Simulation summary

manganese(II) selenate (MnSeO₄) [Pnma] was studied in r2SCAN+U, where its cell volume per atom equals 14 Å³/atom. As measured, it has a volume of 13.39 Å³/atom (diffraction). Within r2SCAN meta-GGA, ThFe₂SiC [Cmcm] is found to have a cell volume per atom of 15 Å³/atom. TiGeO₄ [P2₁/c] was studied in r2SCAN meta-GGA, where its cell volume per atom equals 10 Å³/atom. Within r2SCAN meta-GGA, ABW-type LiZnAsO₄·H₂O is found to have a cell volume per atom of 12 Å³/atom. When it is measured, the volume is 11.63 Å³/atom (293 K, diffraction). Within r2SCAN+rVV10, tellurium(IV) oxide (TeO₂) [P1̄] is found to have a cell volume per atom of 15 Å³/atom. When TeO2 (P41212) is measured, the volume is 14.66 Å³/atom (diffraction). Sm2Tc2O7 [Fd-3m] was studied in r2SCAN meta-GGA, where its cell volume per atom equals 13 Å³/atom. β-gold monoselenide [C2/m] was studied in r2SCAN+rVV10, where its cell volume per atom equals 23 Å³/atom. As measured, AuSe (C2/m) has a volume of 23.02 Å³/atom (diffraction). Within r2SCAN+rVV10, YBi₄S₇ [Cm] is found to have a cell volume per atom of 26 Å³/atom. Within r2SCAN meta-GGA, Ba₃La₄O₉ [R3] is found to have a cell volume per atom of 20 Å³/atom. Within r2SCAN+rVV10, Zn5Te4S [Imm2] is found to have a cell volume per atom of 26 Å³/atom. Within r2SCAN+U, MgMnP₂O₇ [C2] is found to have a cell volume per atom of 11 Å³/atom. Within r2SCAN meta-GGA, RbYO₂ [R3̄m] is found to have a cell volume per atom of 17 Å³/atom. Within r2SCAN meta-GGA, CuMgP2O7 [P-1] is found to have a cell volume per atom of 11 Å³/atom. Ca₃La₄O₉ [R3] was studied in r2SCAN meta-GGA, where its cell volume per atom equals 17 Å³/atom. Within r2SCAN meta-GGA, Y2IrO6 [P42/mnm] is found to have a cell volume per atom of 13 Å³/atom. Within r2SCAN meta-GGA, Li6UO6 [R-3m] is found to have a cell volume per atom of 11 Å³/atom. Experimentally, Li6UO6 (R-3m) has a volume of 11.35 Å³/atom (diffraction). BeAl2O4 [Pnma] was studied in r2SCAN meta-GGA, where its cell volume per atom equals 8 Å³/atom. As measured, it has a volume of 8.16 Å³/atom (diffraction). GaCr(BO3)2 [R-3] was studied in r2SCAN+U, where its cell volume per atom equals 9 Å³/atom. Within r2SCAN meta-GGA, Ba₂MgF₆ [I4/mmm] is found to have a cell volume per atom of 15 Å³/atom. Cu2ZnSiSe4 [I-42m] was studied in r2SCAN meta-GGA, where its cell volume per atom equals 21 Å³/atom. BaLa₂Sc₂O₇ [P4₂/mnm] was studied in r2SCAN meta-GGA, where its cell volume per atom equals 15 Å³/atom. Within r2SCAN+rVV10, KLaGeS4 [P21] is found to have a cell volume per atom of 26 Å³/atom. Within r2SCAN meta-GGA, LaCu₂O₄ [I4₁/a] is found to have a cell volume per atom of 12 Å³/atom. K2LiAlH6 [R-3m] was studied in r2SCAN meta-GGA, where its cell volume per atom equals 12 Å³/atom.